Calculated properties

crystal & symmetry & case & lab value & theory & remark & result \\
\hline
ordered Sn$_{0.6}$Si$_{0.4}$ & Imm2, No. 44 & +1% [010] uniaxial strain & - & r²SCAN+D3(BJ) & - & density of states N(E) averaged over approximately E$_F$ ± 0.2 eV 0.037 states/eV per atom \\
TaNb$_4$Mo & Cmmm, No. 65 & -2% [100] uniaxial strain & - & PBEsol & - & lowest zone-center optical phonon frequency (negative if imaginary) 114.9 cm^-1 \\
Cu$_2$GeSTe$_2$ & Imm2, No. 44 & -1.5% [001] uniaxial strain & - & PET-OMat-S (machine-learned potential) & - & cell volume per atom 24 Å^3/atom \\
stannous selenide (SnSe) & P3m1, No. 156 & -1.2% biaxial strain parallel to (0001) & - & rVV10 & doubtful: it relaxed to a cell whose proportions differ from the given one's by over 8% & density of states N(E) averaged over approximately E$_F$ ± 0.2 eV 0.088 states/eV per atom; strain energy per atom 1.340 meV per atom; mean biaxial stress (tension positive) -0.582 GPa \\
La$_2$MgO$_2$ & I4/mmm, No. 139 & - & - & SevenNet-l3i5 (machine-learned potential) & - & cell volume per atom 24 Å^3/atom \\
Sr2ZnO3 & Immm & - & - & r²SCAN+rVV10 & - & cell volume per atom 15 Å^3/atom \\
YSH & P63/mmc & +1% biaxial strain in the (11-20) plane & - & r2SCAN & - & strain energy per atom 1.987 meV per atom; mean biaxial stress (tension positive) 2.054 GPa \\
ScIn3AlN5 & R3m & - & - & HSE06 & without LO-TO splitting & highest phonon wavenumber at q = 0 (without LO–TO splitting) 755 cm^-1 \\
Ca$_2$HgI$_4$ & R$\bar{3}$m, No. 166 & - & - & vdW-DF2 & - & lowest zone-center optical phonon frequency (negative if imaginary) 14.71 cm^-1 \\
KAgC2 & P4/mmm & -1.5% biaxial strain in the (110) plane & unstrained KAgC2 (P4/mmm): highest zone-centre phonon = 1963 cm⁻¹ (Raman) & PBEsol & without LO-TO splitting & highest phonon wavenumber at q = 0 (without LO–TO splitting) 2026 cm^-1 \\
Mg$_3$Sc$_2$Au$_2$Zn & P$\bar{4}$m2, No. 115 & - & - & HSE06 & - & density of states N(E) averaged over approximately E$_F$ ± 0.2 eV 0.401 states/eV per atom \\
In$_2$GaAsSb$_2$ & I$\bar{4}$m2, No. 119 & - & - & PBE0 & - & calculated lowest direct bandgap 0.714 eV \\
SrHOBr & P63mc & - & - & PBEsol & - & directionally averaged hole effective mass (harmonic mean) 1.242 m_e; Hill shear modulus 14.82 GPa; Young's modulus E in the Hill approximation 39.21 GPa; C$_{11}$ 65.16 GPa; C$_{12}$ 30.29 GPa \\
Co$_4$Cu$_5$ & I4/mmm, No. 139 & - & - & PBEsol & - & formation energy from the elements 0.1 eV atom⁻¹ \\
PtAlSn & F$\bar{4}$3m, No. 216 & - & - & r2SCAN & without LO-TO splitting & highest phonon wavenumber at q = 0 (without LO–TO splitting) 221 cm^-1 \\
RaMgPH & P3m1, No. 156 & -1% biaxial strain parallel to (0001) & - & PET-MAD-S 1.6+D3(BJ) (machine-learned potential) & without LO-TO splitting & highest phonon wavenumber at q = 0 (without LO–TO splitting) 1078 cm^-1 \\
lithium niobate-type zinc metagermanate & - & strained +5.4% in shear between [1$\bar{1}$00] and [11$\bar{2}$0] & - & r²SCAN+D3(BJ) & - & mean high-frequency relative permittivity 4.302; static refractive index n(0) averaged over directions 2.074 \\
ordered CdS$_{0.125}$Se$_{0.875}$ & P3m1, No. 156 & - & - & PBEsol & - & cell volume per atom 28 Å^3/atom \\
iron dioxide (FeO$_2$) & P4$_2$nm, No. 102 & -0.8% [100] uniaxial strain & - & MACE-MPA-0+D3(BJ) (machine-learned potential) & - & maximum zone-centre vibrational frequency of the computational cell 476.2 cm^-1; strain energy per atom -0.014 meV per atom; uniaxial stress (+ tensile, − compressive) 0.037 GPa \\
W$_2$MoCr & Fm$\bar{3}$m, No. 225 & - & - & AM05 & - & density of states N(E) averaged over approximately E$_F$ ± 0.2 eV 0.497 states/eV per atom; average Fermi velocity 4.093 10⁵ m/s \\
TaNbCu3Al3 & P4mm & +3% biaxial strain in (001), no Poisson relaxation & - & HSE06 & without LO-TO splitting & highest phonon wavenumber at q = 0 (without LO–TO splitting) 301 cm^-1 \\
BaMg$_3$SnN$_4$ & Cm, No. 8 & - & - & LDA & doubtful: it includes the strain energy of another functional's geometry & formation energy from the elements -0.8 eV atom⁻¹ \\
YPd6Al & P4/mmm & - & - & HSE06 & - & calculated bandgap 0.0 eV \\
fluorite-type CoSi2 & Fm-3m & - & - & SCAN+rVV10 & - & density of states N(E) averaged over approximately E$_F$ ± 0.2 eV 0.321 states/eV per atom; average Fermi velocity 7.924 10⁵ m/s \\
BaSrAg$_2$P$_2$ & P$\bar{3}$m1, No. 164 & -2.4% biaxial strain parallel to (0001) & - & r2SCAN & - & (0001) out-of-plane strain 1.740 % \\
Zn$_3$Se$_2$Te & P3m1, No. 156 & - & - & PET-OMat-S (machine-learned potential) & - & C$_{44}$ 21.07 GPa; Poisson's ratio (Hill) 0.288; longitudinal sound velocity v$_l$ (polycrystalline) 3.971 km/s; transverse elastic wave velocity in the polycrystal 2.166 km/s; θ$_D$ from elastic constants 244.0 K \\
RbLiHgTe$_2$ & I$\bar{4}$m2, No. 119 & - & - & r2SCAN & - & crystal density 5.587 g cm⁻³; average nearest-neighbor distance ⟨d$_{NN}$⟩ 3.079 Å; lattice constant a 4.601 Å; unit-cell edge length c 15.39 Å; avg. NN distance at the Hg site (4 neighbors) 2.877 Å \\
NaCuMgSnSe4 & I-4 & - & - & PBEsol & - & lowest zone-center optical phonon frequency (negative if imaginary) 46.40 cm^-1 \\
NbW$_2$Pt$_3$ & P4/mmm, No. 123 & - & - & rev-vdW-DF2 & - & density of states N(E) averaged over approximately E$_F$ ± 0.2 eV 0.724 states/eV per atom \\
Cr$_2$Sn & I4/mmm, No. 139 & - & - & HSE06 & - & C$_{13}$ 127.8 GPa; C$_{33}$ 320.4 GPa; C$_{44}$ 101.2 GPa; Poisson's ratio (Hill) 0.269; longitudinal sound velocity v$_l$ (polycrystalline) 6.187 km/s; transverse elastic wave velocity in the polycrystal 3.476 km/s \\
GaAl$_5$P$_6$ & P$\bar{4}$m2, No. 115 & - & - & r2SCAN & - & average lattice thermal conductivity at room temperature 51.94 W m-1 K-1; in-plane (⊥ c) lattice thermal conductivity at room temperature 60.66 W m-1 K-1; lattice thermal conductivity κ$_L$ along c at room temperature 34.52 W m-1 K-1; Tr(κ$_L$)/3 at room temperature with zero isotopic mass variance 52.61 W m-1 K-1 \\
Rh$_2$In$_3$ & P$\bar{3}$m1, No. 164 & - & - & PBEsol & - & bulk modulus B$_0$ 132 GPa \\